Simulation summary

CoGa2Se4 (I-42m) (+1.5% biaxial strain in the (001) plane, other dimensions held) was studied in HSE06, where its ω_max(Γ) of the simulation cell equals 288.0 cm^-1, its maximum site-projected spin moment equals 2.598 μB, its strain energy equals 3.665 meV per atom and its mean in-plane normal stress in the tension-positive convention equals 1.527 GPa. LiSbTe2 (R-3m) was studied in PBEsol, where its elastic stiffness c33 equals 50.29 GPa, its elastic stiffness c44 equals 22.72 GPa, its Poisson's ratio (Voigt–Reuss–Hill average) equals 0.243, its polycrystalline longitudinal elastic wave velocity v_l equals 3.334 km/s, its aggregate shear-wave velocity V_S equals 1.943 km/s and its elastic-constant Debye temperature T_D equals 213.1 K. ordered MgSnS0.5Se1.5 (Pmm2) was studied in PBEsol (remark: without LO-TO splitting), where its maximum zone-center phonon frequency (no LO-TO splitting) equals 236 cm^-1. Within PET-MAD-S 1.6 (machine-learned potential), Cu4Sn (I4/m) (-1.6% biaxial strain in the (001) plane) is found to have a strain energy of 2.255 meV per atom and a mean in-plane normal stress in the tension-positive convention of -2.029 GPa. Within PBEsol, CsCl-type RuAl is found to have an ω_max(Γ) of the simulation cell of 363.4 cm^-1, a Poisson's ratio (Voigt–Reuss–Hill average) of 0.276, a polycrystalline longitudinal elastic wave velocity v_l of 6.826 km/s, an aggregate shear-wave velocity V_S of 3.796 km/s and an elastic-constant Debye temperature T_D of 532.8 K. Measurements on it find a Poisson's ratio of 0.28 (polycrystal, experimental column of Table 8). Within HSE06, ordered BeMgSe1.5Te0.5 (R3m) is found to have a formation enthalpy of -0.92 eV per atom. OsCu5 (Cmmm) (on the lattice of OsPt5) was studied in r2SCAN, where its N(E) within ~0.2 eV of E_F equals 0.843 states/eV per atom. Within LDA, ZrIr2Zn (P4/mmm) (-0.75% biaxial strain in the (110) plane) is found to have a N(E) within ~0.2 eV of E_F of 0.213 states/eV per atom, an average v_F of 5.832 10⁵ m/s, a strain energy of 2.711 meV per atom and a mean in-plane normal stress in the tension-positive convention of -3.412 GPa.